DFT results

arsenic trihydride (space group R3m, #160) | r²SCAN | highest vibration at Γ, without the longitudinal shift 2194 cm⁻¹ | lowest optical vibration -89 cm⁻¹
Ti3Nb2Si3C (space group P6_3/mcm, #193) | PBEsol, quasi-harmonic to first order | mean linear thermal expansion at 300 K by PBEsol 6.9 10⁻⁶/K | mean linear thermal expansion from 300 to 1000 K by PBEsol 7.9 10⁻⁶/K | mean Grüneisen parameter at 300 K by PBEsol 1.50 | thermal pressure coefficient at 300 K by PBEsol 3.74 MPa/K
cesium zirconium telluride (CsZr2Te6) (space group Immm, #71) | r²SCAN+rVV10 | share of sunlight that a flat surface absorbs 59 % | plasmonic quality −ε1/ε2 at 633 nm 0.00 | reflectance at 633 nm 33 %
cadmium indium telluride (Cd3In2Te6) (space group R3, #146) | r²SCAN | formation energy -0.5 eV per atom
SrZn intermetallic (space group P6_3/mmc, #194) | r²SCAN | density 4.03 g/cm³ | cohesive energy 1.81 eV/atom | states at Fermi level 0.499 per eV per atom
potassium magnesium chloride (K2MgCl4) (space group I4/mmm, #139) | HSE | calculated band gap 6.3 eV
MnNiSbAs (space group P3m1, #156) | r²SCAN | spin polarisation of the current, negative for the minority spin 0.0 % | lowest plasma frequency of any direction 3.42 eV | highest plasma frequency of any direction 4.35 eV | resistivity times mean free path 15.5 10⁻¹⁶ Ω m² | resistivity times mean free path, along the best axis 14.0 10⁻¹⁶ Ω m² | resistivity times mean free path, along the worst axis 20.1 10⁻¹⁶ Ω m²
potassium disulfide (space group P-62m, #189) | r²SCAN+rVV10 | calculated Kane energy of the transition across the least direct gap 0.13 eV
CaGeTe2 (space group Fd-3m) | HSE | calculated least direct gap 2.33 eV
SiClF2 (space group P-1, #2) | r²SCAN+rVV10 | calculated Kane energy of the transition across the least direct gap 2.13 eV
SrCaPt (space group Pnma) | HSE | formation energy -0.7 eV per atom
rubidium dichloroiodide (space group R-3m, #166) | DD-RSH-CAM with spin-orbit coupling | calculated band gap 4.5 eV
sodium rhenium nitride (NaReN2) (space group P6_3/mmc, #194) | r²SCAN | formation energy -0.5 eV per atom
Li3Ni2Cu3 intermetallic (space group P-62m, #189) | r²SCAN | formation energy 0.0 eV per atom
CN (space group Pnnm) | r²SCAN, of the electrons alone | refractive index 2.248 | birefringence 0.143 [measured: CN (Pbca): refractive index = 1.462 (film, at 670 nm, 100 K, two-laser interferometry)]
calcium gold zinc phosphide (CaAuZn2P2) (space group P6_3/mmc, #194) | GGA-PBEsol | formation energy -0.5 eV per atom
Zr6FeAl2 intermetallic (space group P-62m, #189) | GGA-PBEsol | rise of pressure for each kelvin at fixed volume and 300 K by PBEsol 2.74 MPa/K
CsAs4O6Br (space group P6/mmm) | r²SCAN+rVV10 | density 4.44 g/cm³ | energy above competing phases -34 meV/atom | cohesive energy 4.09 eV/atom
SrMg2Sn2 intermetallic (space group I4/mmm, #139) | r²SCAN | formation energy -0.5 eV per atom
lead gallium oxide (PbGa2O4) (space group Ama2, #40) | HSE | calculated band gap 4.8 eV
barium hafnium oxide (Ba2HfO4) (space group I4/mmm, #139) | r²SCAN+rVV10 | volume 17 Å³ per atom
rubidium zirconium chloride (RbZrCl5) (space group C2/m, #12) | PBEsol, harmonic | lowest optical phonon at Γ (negative if imaginary) by PBEsol 22 cm⁻¹ | highest phonon at Γ without the LO shift by PBEsol 328 cm⁻¹ | lowest phonon among the waves that double the cell (negative if imaginary) by PBEsol -13 cm⁻¹ | most imaginary phonon (negative, or 0 if there is none) by PBEsol -13 cm⁻¹ | top of the phonon spectrum by PBEsol 378 cm⁻¹
cesium lead tin bromide (Cs2PbSnBr6) (space group Fm-3m, #225) | r²SCAN+rVV10, averaged at 300 K | mean hole mass 0.12 mₑ
Cs2TeSe4 (space group Cmcm, #63) | r²SCAN+rVV10 | net magnetic moment 0.0 μB per atom